First-principles data

Within PBEsol, NiGe3S2Te2 (R-3m) (on the lattice of SnGe3S2Te2) is found to have a net magnetization of 0.2 μB per atom. Co₃CuNi₄ (Cm) (-1.5% (001) biaxial strain) was studied in PBEsol, where its net magnetization equals 0.9 μB per atom. VSn₂PtSe₈ (P3m1) was studied in r²SCAN+rVV10, where its net magnetization equals 0.1 μB per atom. Within r²SCAN+SOC, VFe3 (Pm-3m) (remark: doubtful) is found to have a net magnetization of 1.2 μB per atom. Within r2SCAN, Fe₂CoPd (Cmmm) is found to have a net magnetization of 2.0 μB per atom. Within r²SCAN+rVV10, RhMnNi2Se8 (C2/m) (at 2 GPa) (remark: not the ground state) is found to have a net magnetization of 0.2 μB per atom. CrVMoN₃ (P3m1) (in the CrVZrN₃ lattice) was studied in PBEsol (remark: doubtful), where its net magnetization equals 0.2 μB per atom. Pt₃Mn₄ (R3) (20 GPa) was studied in r2SCAN (remark: not the ground state), where its net magnetization equals 2.3 μB per atom. GdAuOSe (P4/nmm) was studied in PBEsol+SOC, where its net magnetization equals 1.7 μB per atom. PbMoF6 (P312) (-3% uniaxial strain along [0001]) was studied in sX-LDA, where its net magnetization equals 0.2 μB per atom. Ni7Sb (Fm-3m) was studied in r2SCAN, where its net magnetization equals 0.4 μB per atom. Within HSE06, L12 triiron aluminide is found to have a net magnetization of 1.9 μB per atom. As measured, Fe3Al (Fm-3m) has a saturation moment per atom of 1.3 μB. VPd₅Te (P4/mmm) (uniaxial [001] strain of +0.75%) was studied in r2SCAN, where its net magnetization equals 0.0 μB per atom. Within r2SCAN, PtNi (R3̄m) (antiferromagnetic order between adjacent (0001) planes) is found to have a net magnetization of 0.0 μB per atom. When Ni0.5Pt0.5 (alloy, Fm-3m) is measured, the saturation moment per atom is 0.22 μB (average moment per atom). Within HLE17, RuTi₂O₆ (P312) (in the TaTi₂O₆ lattice) is found to have a net magnetization of 0.2 μB per atom. CsMnI₃ (cesium manganese triiodide) (Pm3̄m) was studied in HSE06, where its net magnetization equals 0.0 μB per atom. RuNiF₆ (R3̄) was studied in HSE06, where its net magnetization equals 0.5 μB per atom. Within HSE06, CrN (chromium(III) nitride) (I4/mmm) is found to have a net magnetization of 0.0 μB per atom. Within LDA, K2MnF4 (Fmmm) is found to have a net magnetization of 0.0 μB per atom. V2Sn3Se10 (C2/m) was studied in r²SCAN+D3(BJ), where its net magnetization equals 0.1 μB per atom. Within PBEsol+SOC, CaMn₂O₅ (Pmmn) is found to have a net magnetization of 0.0 μB per atom. Within rev-vdW-DF2, VSnS₂Se₂ (P3̄m1) is found to have a net magnetization of 0.2 μB per atom. Ni₅FeCo₄ (P4/mmm) (in the Mn₅FeCo₄ lattice) was studied in WC, where its net magnetization equals 1.3 μB per atom. Within r2SCAN, Mn4Ni5 (I4/mmm) (-3% biaxial strain in the (001) plane) (remark: not the ground state) is found to have a net magnetization of 2.0 μB per atom. TaFe₂ (Fd3̄m) was studied in r2SCAN, where its net magnetization equals 1.4 μB per atom. FeI₃ (iron triiodide) (P6₃/mcm) (in the RuI₃ lattice) was studied in HSE06, where its net magnetization equals 1.2 μB per atom. Within PBE+U, Eu3Fe2O5 (C2/m) is found to have a net magnetization of 0.0 μB per atom. Within TASK, MoRu₄Co₃ (Cmm2) (1.5 GPa) (remark: doubtful) is found to have a net magnetization of 0.6 μB per atom. Within BEEF-vdW, ZrMoNi₂Ge₄ (P4mm) is found to have a net magnetization of 0.0 μB per atom. Y₂Co₅P₂ (P4/mmm) (+3% (001) biaxial strain) was studied in optB86b-vdW, where its net magnetization equals 0.1 μB per atom. Within v2-sregTM, Ni6ZnPb (P-6m2) is found to have a net magnetization of 0.2 μB per atom. NiO (R-3m) (+0.75% uniaxial strain along [1-100]) was studied in PBEsol+SOC, where its net magnetization equals 0.0 μB per atom.